At the OFR2 level, Mn2NiCu (I4/mmm) shows a V/N of 11.6 Å3/atom.
According to DFT-r2SCAN, Ir2O3 (P21/c) has a V/N of 11.1 Å3/atom.
According to DFT-r2SCAN, monoclinic CaPt₃P₂F₂ (C2/m) has a V/N of 15.9 Å3/atom.
According to r2SCAN+rVV10, triclinic ZnSn₂SiO₅ (P1) has a V/N of 15.2 Å3/atom.
According to DFT-r2SCAN, rhombohedral InRhF₆ (R-3) has a V/N of 13.1 Å3/atom.
At the DFT-r2SCAN level, Sr4ScO5 (P-3m1) shows a V/N of 17.7 Å3/atom.
As measured, CoSe (P63/mmc) has a volume of 15.12 Å³/atom (diffraction). At the r2SCAN+rVV10 level, tetragonal CoSe (P4₂/mnm) shows a V/N of 21.5 Å3/atom.
According to DFT-r2SCAN, V3BC2 (C2) (no spin) has a V/N of 9.3 Å3/atom.
According to r2SCAN+U, tetragonal Mn₂IrO₆ (P4₂/mnm) has a V/N of 10.0 Å3/atom.
Measurements on Fe3Ge (P63/mmc) find a volume of 12.21 Å³/atom (diffraction). At the DFT-r2SCAN level, tetragonal Fe₃Ge (I4/mmm) shows a V/N of 12.3 Å3/atom.
According to DFT-r2SCAN, HfInGa2 (I4/mmm) has a V/N of 18.7 Å3/atom.
At the r2SCAN+rVV10 level, Ba3IrO5 (P4bm) shows a V/N of 17.9 Å3/atom.
At the DFT-r2SCAN level, rhombohedral YNb₃O₆ (R32) shows a V/N of 12.8 Å3/atom.
At the r2SCAN+rVV10 level, monoclinic Mn₂Sc₂Se₅ (C2/m) shows a V/N of 21.9 Å3/atom.
At the DFT-r2SCAN level, monoclinic Ta₄CuC (P2/m) shows a V/N of 14.9 Å3/atom.
According to r2SCAN+U, monoclinic CaMn₂Fe₁₄O₂₄ (C2/m) has a V/N of 11.3 Å3/atom.
According to r2SCAN+rVV10, FeIn2Se3S (P41) has a V/N of 23.7 Å3/atom.
At the r2SCAN+rVV10 level, MgAg4Bi2 (P-3) shows a V/N of 22.9 Å3/atom.
According to DFT-r2SCAN, tetragonal TiMo₂Si (P4₂/mmc) has a V/N of 14.7 Å3/atom.
According to DFT-r2SCAN, Sr4CoFeN4 (P21/m) has a V/N of 18.0 Å3/atom.
Experimentally, Mg3Au (P-3c1) has a volume of 19.73 Å³/atom (diffraction). According to DFT-r2SCAN, cubic Mg₃Au (Pm-3n) has a V/N of 19.1 Å3/atom.
In the lab, CoP (Pnma) shows a volume of 11.66 Å³/atom (diffraction). According to r2SCAN+rVV10, hexagonal CoP (P6₃/mmc) has a V/N of 11.7 Å3/atom.
According to r2SCAN+rVV10, monoclinic TaWS₅ (P2₁/m) (no spin) has a V/N of 19.3 Å3/atom.
At the r2SCAN+rVV10 level, monoclinic Ti₂OSe₂ (P2₁/m) shows a V/N of 18.1 Å3/atom.